When VSn3S7Se in P3m1 (-1% biaxial strain in the (0001) plane) is calculated with rev-vdW-DF2, the mean density of states in a window of roughly ±0.4 eV centred on EF is 0.291 states/eV per atom, the spin polarisation near the Fermi level is 67.59 %, the largest single-site spin moment (m_max) is 1.187 μ_B, the strain energy is 1.719 meV/atom and the ⟨σ∥⟩ (tension positive) is -1.328 GPa.
When Gd2Au2GaSb in P-6m2 is calculated with DFT-PBEsol (remark: doubtful), the spin polarisation near the Fermi level is 12.36 %.
We ran r²SCAN+rVV10 on monoclinic SnZnS₂ in Cm and found that its computed Eg (direct) is 1.675 eV.
When trigonal In₂AlSbAs₂ in P3m1 (+1.6% (0001) biaxial strain, out-of-plane dimension fixed) is calculated with DFT-PBEsol, the average nearest-neighbor distance ⟨dNN⟩ is 2.606 Å, the distance from arsenic to the closest atom in its first coordination shell is 2.467 Å and the longest As bond length in the first coordination shell is 2.671 Å.
We ran DFT-PBE on a nanosheet of GaSbSe₂Te (in-plane εxx = εyy = +3%) (remark: doubtful) and found that its ionization potential is 5.57 eV.
We ran RPBE on tetragonal CrFeHgZn in P4mm (pressure: 4 GPa) (remark: not the ground state; doubtful: it relaxed to a cell whose proportions differ from the given one's by over 8%) and found that its magnetic moment is 1.55 μ_B/atom.
When ZnIn2Se4 in I-4 is calculated with DFT-PBEsol, the average volume per atom is 26.4 Å³/atom. When it is measured, the volume is 26.60 Å³/atom (diffraction).
When orthorhombic ReMoO₆ in Amm2 is calculated with DFT (LDA), the mean density of states in a window of roughly ±0.2 eV centred on EF is 0.184 states/eV per atom.
When CaBi2O4 in Cmcm is calculated with DFT-PBE (remark: without LO-TO splitting), the highest phonon wavenumber at q = 0 (without LO–TO splitting) is 487 cm⁻¹.
When trigonal CaSnMoO₆ in P312 is calculated with DFT-PBEsol, the electron band mass is 0.69 m₀.
When chalcopyrite MgSiN₂ (uniaxially strained by +1.6% along [001]) is calculated with DFT-r2SCAN, the strain energy is 0.789 meV/atom and the uniaxial tensile stress (negative in compression) is 1.543 GPa.
When tetragonal ordered Si₁.₅Ge₀.₅C in I4̄m2 is calculated with DFT-r2SCAN, the mean density of states in a window of roughly ±0.2 eV centred on EF is 0.053 states/eV per atom.
We ran DFT-PBE on HfGe2SiO8 in C2 and found that its electron band mass is 0.63 m₀.
When monoclinic ordered BiSbSe₁.₅Te₁.₅ in Cm (under biaxial strain of -3% in the (001) plane) is calculated with PET-MAD-S 1.6+D3(BJ) (machine-learned potential), the strain energy is 8.451 meV/atom and the ⟨σ∥⟩ (tension positive) is -1.495 GPa.
We ran DFT-r2SCAN on a nanosheet of ordered Sn₀.₅Ge₀.₅S₀.₅Se₁.₅ and found that its lattice parameter a is 3.679 Å, its lattice parameter b is 6.379 Å, its average nearest-neighbor distance ⟨dNN⟩ is 2.546 Å and its thickness t measured between outermost atomic centres is 3.132 Å.
We ran PET-OMAD-S (machine-learned potential) on tetragonal YAlGa₂N₄ in I4̄ (uniaxially strained by -0.8% along [001]) and found that its average volume per atom is 12.5 Å³/atom.
When trigonal LaLuO₃ in P3m1 (under biaxial strain of +3% in the (0001) plane) is calculated with DFT-PBEsol, the perpendicular strain ε⊥ along the (0001) normal is -3.666 %.
We ran DFT-PBE on orthorhombic ScPb₂TaO₆ in Pmm2 (uniaxially strained by -3% along [100]) and found that its strain energy is 6.086 meV/atom and its uniaxial tensile stress (negative in compression) is -3.692 GPa.
We ran MACE-MPA-0 (machine-learned potential) on cubic FeCoPt₂ in Fm3̄m (remark: not the ground state; without LO-TO splitting) and found that its highest phonon wavenumber at q = 0 (without LO–TO splitting) is 160 cm⁻¹.
We ran DFT-HSE06 on 2H-InAs (under biaxial strain of +1% in the (112̄0) plane) (remark: doubtful: the step to a band edge, which was taken from another method's bands, may not hold here) and found that its computed electronic band gap is 0.00 eV. When InAs (wurtzite, P63mc) is measured, the band gap is 0.48 eV (nanostructure, 10 K, polarized photocurrent spectroscopy).
When trigonal AuBO₂ in P3m1 is calculated with SevenNet-0 (machine-learned potential), the lowest zone-centre optic mode frequency (negative when imaginary) is -47.78 cm⁻¹.
When hexagonal WPF in P6̄m2 is calculated with DFT-PBEsol, the mean density of states in a window of roughly ±0.2 eV centred on EF is 0.909 states/eV per atom.
When orthorhombic Ti₂TaCo₆Al₃ in Pmm2 (+1.5% (001) biaxial strain, out-of-plane dimension fixed) is calculated with optB86b-vdW, the magnetic moment is 0.05 μ_B/atom.
When orthorhombic SiO₂ in Pna2₁ (under biaxial strain of +1.5% in the (001) plane) is calculated with SCAN (remark: doubtful), the hole conductivity effective mass (directional harmonic mean) is 2.012 m₀.
We ran DFT-PBE on a nanosheet of ReSeTe and found that its heat of formation is 0.07 eV atom⁻¹.
We ran MACE-MPA-0 (machine-learned potential) on tetragonal ordered Hf₀.₅Ti₀.₅N in P4/mmm (fixed HfZrN₂ cell) (remark: without LO-TO splitting) and found that its highest phonon wavenumber at q = 0 (without LO–TO splitting) is 380 cm⁻¹.
When tetragonal ordered SrSn₀.₅Ge₀.₅F₄ in P4mm (fixed Ba₂SnGeF₈ cell) is calculated with r²SCAN+rVV10, the electron band mass is 0.83 m₀.
We ran DFT-PBE on tetragonal LuNi₂B₂C in I4/mmm (under biaxial strain of -1% in the (110) plane) and found that its average volume per atom is 10.5 Å³/atom.
We ran DFT-PBE on rhombohedral BiInGa₂O₆ in R3 (sheared by +2.4% between the [11̄00] and [0001] axes) and found that its electron band mass is 0.63 m₀.
We ran revPBE on tetragonal Re₂AuGa in P4/mmm and found that its average volume per atom is 15.4 Å³/atom.
We ran DFT-PBEsol on a nanosheet of Sn₂CrWTe₆ (fixed Ge₂CrWTe₆ cell) and found that its mean density of states in a window of roughly ±0.2 eV centred on EF is 0.677 states/eV per atom, its spin polarisation near the Fermi level is -8.51 % and its largest single-site spin moment (m_max) is 2.879 μ_B.
When hexagonal ordered Mg₀.₅Zn₀.₅O in P6̄m2 (uniaxially strained by +1.6% along [0001]) is calculated with revPBE+D3(BJ) (remark: without LO-TO splitting), the highest phonon wavenumber at q = 0 (without LO–TO splitting) is 531 cm⁻¹.